K2TlTaSe4 (I-42m)
functional: rev-vdW-DF2
remark: without LO-TO splitting
highest optical phonon frequency at Γ: 262 1/cm

MoWB (Cmcm)
functional: optB86b-vdW
E_f: -0.31 eV atom⁻¹

Sc2HfSe4 (Cmmm)
functional: SevenNet-0 (machine-learned potential)
isotropic shear modulus μ (Hill approximation): 28.27 GPa
E_VRH: 72.71 GPa
VRH Poisson's ratio: 0.286
speed of sound (longitudinal, polycrystalline): 3.928 km/s
polycrystalline shear wave velocity: 2.150 km/s
Debye temperature from elastic constants: 252.2 K

zinc telluride (P6422)
functional: DFT (PBEsol)
calculated lowest direct bandgap: 0.459 eV
experiment: ZnTe (F-43m): band gap 2.26 eV (bulk)

PbCu2O2 (I41/amd)
functional: r2SCAN meta-GGA
E_f: -0.70 eV atom⁻¹

Rh2CuAl (P4/mmm)
functional: DFT (PBEsol)
C13: 180.8 GPa
C33: 292.8 GPa
C44: 134.6 GPa
VRH Poisson's ratio: 0.321
speed of sound (longitudinal, polycrystalline): 5.913 km/s
polycrystalline shear wave velocity: 3.036 km/s

Ti3Cu (Pm-3n)
functional: r2SCAN meta-GGA
ρ(300 K): 53.3 micro-ohm cm

NiSi2P3 (Imm2), +3% strain applied along the [100] axis
functional: HSE06 hybrid DFT
minimum optical phonon frequency ω_min at the Γ point (imaginary modes negative): 139.4 1/cm

antiperovskite Ca3NBi (Pm-3m)
functional: r2SCAN meta-GGA
V/N: 23.5 Å^3/atom
experiment: volume 23.36 Å³/atom (diffraction)

LaRuZn (P-6m2)
functional: OFR2
V/N: 21.2 Å^3/atom

orthorhombic molybdenum nickel boride
functional: DFT-LDA
electronic DOS in a window of about ±0.2 eV centered on the Fermi energy: 0.377 states/eV per atom

ZnHfO3 (R3c), uniaxial ε_[1-100] = +1.5%, ε_⊥ = 0
functional: r2SCAN meta-GGA
calculated lowest direct bandgap: 4.115 eV

Cs2LiIrBr6 (P-3m1)
functional: DFT (PBEsol)
E_f: -1.33 eV atom⁻¹

ordered Ge0.5Sn0.5 (Pmma), with the lattice vectors of SiSn
functional: DFT (PBEsol)
electronic DOS in a window of about ±0.2 eV centered on the Fermi energy: 0.073 states/eV per atom

TiNb2CN2 (I4/mmm)
functional: DFT (PBEsol)
bulk modulus B_0: 296 GPa

hafnium triselenide (P21/m), -0.5% isotropic strain within the (001) plane
functional: HSE06+D3(BJ)
V/N: 21.8 Å^3/atom

Sc2PdAg (Fm-3m)
functional: HSE06 hybrid DFT
remark: doubtful: it includes the strain energy of another functional's geometry
E_f: -0.66 eV atom⁻¹

Sc2GeSb (R-3m), with the lattice vectors of Sc2SnSb
functional: HSE06 hybrid DFT
minimum optical phonon frequency ω_min at the Γ point (imaginary modes negative): 103.8 1/cm

BaIn2SnO6 (R3)
functional: BLYP
remark: doubtful: it includes the strain energy of another functional's geometry
E_f: -1.71 eV atom⁻¹

rutile SnO2 (P42/mnm), +1.2% uniaxial strain along [001]
functional: PET-OMAD-S (machine-learned potential)
energy difference ΔE with respect to the unstrained lattice: 1.524 meV atom⁻¹
uniaxial normal stress (compression negative): 3.348 GPa

In4GeS3 (I4/mmm), -1% strain applied along the [100] axis
functional: PET-OMat-S (machine-learned potential)
minimum optical phonon frequency ω_min at the Γ point (imaginary modes negative): 30.39 1/cm

Mg3Hf2TiZr3Pd3 (Cmm2)
functional: DFT-LDA
remark: doubtful: it includes the strain energy of another functional's geometry
E_f: -0.37 eV atom⁻¹

Ti2Se (P63/mmc), ε_biax = -3.6% in the (0001) plane, all other strains zero
functional: HSE06 hybrid DFT
minimum optical phonon frequency ω_min at the Γ point (imaginary modes negative): 109.0 1/cm

SnSiO3 (R-3), with the lattice vectors of ZnSiO3
functional: HSE06 hybrid DFT
remark: doubtful: a control may not isolate what it is meant to, or may not be quite as described
calculated lowest direct bandgap: 1.637 eV